Simulation summary

CsNa2CuS2 (P4mm) | PBEsol (remark: without LO-TO splitting) | ω_max(Γ) 381 cm⁻¹
Ba2Ge (No. 62), under uniaxial strain of -1% in the [100] direction | SevenNet-l3i5+D3(BJ) (machine-learned potential) | average volume per atom 38.7 Å^3/atom [measured: unstrained Ba2Ge (Pnma): volume = 38.42 Å³/atom (diffraction)]
tetragonal perovskite SrHfO3 | PBEsol | volumetric mass density 7.763 g/cm^3 | mean distance to the closest neighbouring atom 2.170 Å | lattice parameter along the a axis 5.708 Å | average nearest-neighbor distance at the 6-coordinate Hf site 2.065 Å [measured: SrHfO3 (orthorhombic perovskite, Pnma): density = 7.6 g/cm³]
Ca3Y3Sn2 (No. 47), with the lattice vectors of Ca3La3Sn2 | PBE | density of states within about 0.2 eV of the Fermi energy 1.090 states/eV per atom
SiC (No. 156) | PBEsol | volumetric mass density 3.221 g/cm^3 | mean distance to the closest neighbouring atom 1.803 Å | lattice parameter along the a axis 2.724 Å | lattice constant c 9.648 Å | average nearest-neighbor distance at the 4-coordinate C site 1.690 Å [measured: SiC (phase not stated): density = 3200 kg/m³ (filament)]
spinel CdCr2O4 (Fd-3m), spins ferromagnetic | LDA | highest spin moment of any atom 2.603 μB
ordered GaSe0.25S0.75 (No. 187) | PBE+D3(BJ) | mh* (harmonic average over directions) 0.355 m0 | ΔE relative to the P3m1 configuration 0.018 meV per atom
Sn2HfZrO6 (R3m), at 6 GPa | PBE | electron effective mass m* 0.38 m0
Sc3YIn2Ga3N9 (P31m), -3% uniaxial strain along [1-100] | PBE | theoretical direct band gap 1.906 eV
ordered Sn0.0625Ge0.0625Si0.875 (No. 111) | PET-OMAD-S (machine-learned potential) | formation enthalpy 0.04 eV per atom
ordered AlSb0.5As0.5 (No. 115) | PBE (remark: doubtful) | mean clamped-ion dielectric constant 11.06 | mean long-wavelength refractive index 3.326
CuCdSi (No. 69) | PBE | density of states within about 0.2 eV of the Fermi energy 0.329 states/eV per atom
WMoN2 (P63/mmc), +3% uniaxial strain along [1-100] | PBEsol | average volume per atom 10.0 Å^3/atom
SrCaHf2O6 (Pmm2) | SevenNet-0 (machine-learned potential) | softest optical mode frequency at q = 0 (negative if unstable) -153.1 cm⁻¹
WZ GaAs | HSE06 | theoretical Eg 1.27 eV [measured: GaAs (sphalerite, F-43m): band gap = 1.43 eV (at Γ)]
Ba2ZnMoO6 (Fm-3m) | MACE-MPA-0 (machine-learned potential) | average volume per atom 13.9 Å^3/atom
hexagonal VSi2, (0001) biaxial strain, ε = +3% | PBE | density of states within about 0.2 eV of the Fermi energy 0.551 states/eV per atom
sinoite (Si2N2O) | MACE-MPA-0 (machine-learned potential) | formation enthalpy -1.74 eV per atom [measured: formation enthalpy = -925 kJ/mol (sinoite, 298.15 K)]
VNi2Pb (No. 225) | PET-OMat-S (machine-learned potential) (remark: without LO-TO splitting) | ω_max(Γ) 169 cm⁻¹
ordered Sn0.125Si0.875 (No. 38), (001) biaxial strain, ε = -2% | PBEsol | average volume per atom 21.1 Å^3/atom
RuBC (No. 187) | PBE | volumetric mass density 7.612 g/cm^3 | mean distance to the closest neighbouring atom 1.924 Å | lattice parameter along the a axis 2.731 Å | lattice constant c 4.183 Å | average nearest-neighbor distance at the 18-coordinate Ru site 2.657 Å
Ni2In3 (No. 164), P = 4 GPa | PBE | average volume per atom 17.7 Å^3/atom [measured: Ni2In3 (P-3m1) at ambient pressure: volume = 17.65 Å³/atom (diffraction)]
matlockite-type SrFCl | PBE | volumetric mass density 3.861 g/cm^3 | mean distance to the closest neighbouring atom 2.719 Å | lattice parameter along the a axis 4.163 Å | lattice constant c 7.052 Å | average nearest-neighbor distance at the 13-coordinate Cl site 3.311 Å [measured: a = 4.126, c = 6.958 Å]
MoAg (No. 51), with the lattice vectors of MoIr | PBEsol | density of states within about 0.2 eV of the Fermi energy 0.695 states/eV per atom | average Fermi velocity 4.563 10⁵ m/s | direction-averaged Drude plasma frequency 5.754 eV | orientation-averaged ρλ product 8.352 10⁻¹⁶ Ω m²
ordered Hf0.6Zr0.4N (No. 12), under uniaxial strain of -0.8% in the [001] direction | SevenNet-0 (machine-learned potential) | average volume per atom 11.9 Å^3/atom
Ga4SbP4As (R3m) | LDA | average volume per atom 22.1 Å^3/atom
WMoS2Se2 (P-6m2), at 4 GPa | PBE+D3(BJ) | average volume per atom 17.4 Å^3/atom
SnO2 (Cc) | PBE | volumetric mass density 3.600 g/cm^3 | mean distance to the closest neighbouring atom 1.963 Å | lattice parameter along the a axis 5.741 Å | b-axis lattice constant 10.11 Å | lattice constant c 9.584 Å | conventional-cell β 90.49 deg [measured: SnO2 (phase not stated): density = 6950 kg/m³, or 6.95 g/cm³ (tetragonal)]
delafossite CuRhO2 | PET-OMAD-S (machine-learned potential) | average volume per atom 11.5 Å^3/atom [measured: volume = 11.71 Å³/atom (diffraction)]
W2RhCo5 (Amm2), +2% biaxial strain in the (100) plane | PET-OMat-S (machine-learned potential) | average volume per atom 12.4 Å^3/atom
KLaHfTiO6 (No. 25), (100) biaxial strain, ε = +1.2% | MACE-MPA-0 (machine-learned potential) | strain energy 2.851 meV per atom | average in-plane normal stress (+ tensile, − compressive) 2.733 GPa
ReVS4 (No. 187) | PBEsol | theoretical Eg 0.00 eV